First-principles data

Compound & Symmetry & Case & measured & Method & Result \\
\hline
AgAl2In3Se8 & P-4 & - & - & PBEsol & formation energy per atom -0.6 eV/atom \\
Fe3Sn & Pm-3m & - & Fe3Sn (P63/mmc): saturation moment per atom = 1.7 μB (single crystal, 2 K, SQUID magnetometry) & TM & total magnetic moment per atom 1.7 μB per atom \\
UAg$_{2}$Tl$_{2}$Se$_{4}$(010) & C2/m, monoclinic & 8.3 Å thick & - & PBEsol & mean nearest-neighbour (NN) spacing 2.691 Å; film thickness t from the outermost nuclear positions 6.643 Å; shortest nearest-neighbor distance 2.529 Å \\
Ti$_{3}$TaAl$_{4}$ & C2/m, monoclinic & neutral interstitial H atom, pure-element reservoirs, 32-atom supercell & - & r2SCAN & E$_{f}$ 0.0 eV \\
MoCoGe(001) & Pnma, orthorhombic & 13.9 Å thick & - & HSE06 & calculated energy band gap 0.0 eV \\
NbV$_{4}$Fe$_{5}$ & P4/mmm, tetragonal & - & - & PBEsol & cell parameter a 2.803 Å; cell parameter along the c axis 15.06 Å; calculated density 8.083 g/cm^3; mean nearest-neighbour (NN) spacing 2.437 Å; shortest nearest-neighbor distance 2.342 Å \\
MoNi$_{2}$Si$_{3}$ & R3m, rhombohedral & - & - & PBEsol & density of states within about 0.4 eV of the Fermi energy 0.473 states/eV per atom \\
Pt & Fm$\bar{3}$m, cubic & Sb at a substitutional site, on 1 of 27 sublattice sites & - & rev-vdW-DF2 & density of states within about 0.4 eV of the Fermi energy 1.367 states/eV per atom \\